First-principles data

cubic ordered Zr0.75Ti0.25O2 (space group P-43m, no. 215), under biaxial strain of +2.4% in the (001) plane, other dimensions fixed / MN15-L (remark: doubtful) / hole effective mass (harmonic mean over directions) 2.717 m_e
monoclinic InLaRb2Te4 (space group P2/m, no. 10) / HSE06 / calculated band gap 0.7 eV
cubic Cr11Si5 (space group Pm-3m, no. 221) / PBEsol (remark: doubtful; without LO-TO splitting) / highest Γ-point phonon frequency 394 cm⁻¹
tetragonal PtZn3 (space group I4/mmm, no. 139) / HSE12 / calculated band gap 0.0 eV
triclinic C11H13ClN2O (space group P-1, no. 2), uniaxial strain ε = +0.5% along [100] / HSE06+D3 / unit-cell edge length a 7.225 angstrom / b-axis lattice constant 8.573 angstrom / unit-cell parameter c 9.772 angstrom / ρ 1.385 g/cm3 / mean distance to the closest neighbouring atom 1.155 angstrom / smallest first-neighbour distance of oxygen 1.004 angstrom [experiment: C11H13ClN2O (P-1): a = 7.348, b = 8.642, c = 9.832 Å (single crystal, 296 K, single-crystal X-ray diffraction, on the paper's own axes)]
orthorhombic Fe2NbZr2 (space group Immm, no. 71) / PET-OMat-S (machine-learned potential) / V/N 17 Å3/atom
tetragonal TaGe2 (tantalum digermanide) (space group I4/mmm, no. 139) / PET-OMat-S (machine-learned potential) / V/N 17 Å3/atom [experiment: TaGe2 (P6222): volume = 15.79 Å³/atom (diffraction)]
MoCoSi4 (space group R-3m) / MACE-MPA-0 (machine-learned potential) / min. optical phonon freq. at Γ (imag. as negative) 81.90 cm⁻¹